Simulation summary

Within HSE06, the W_Ta defect in monoclinic lanthanum tantalate in #14 (1 in 4) is found to have a computed widest gap near the Fermi level of 2.930 eV, a computed gap between filled and empty levels of 1.061 eV, a net spin moment of the cell of 1 μB and a largest spin moment on one atom of 0.728 μB.

Within HSE06, Ce substituting for Nb (site 2 of 2) in BiNbO4 in P-1 (1 in 4) (remark: doubtful: the cell isn't fully relaxed) is found to have a computed widest gap near the Fermi level of 1.593 eV, a computed gap between filled and empty levels of 0.830 eV, a net spin moment of the cell of 1 μB and a largest spin moment on one atom of 0.230 μB. Experiment gives BiNbO4 (P-1) an optical gap of 3.36 eV (at an unstated temperature, by diffuse reflectance, on a polycrystal).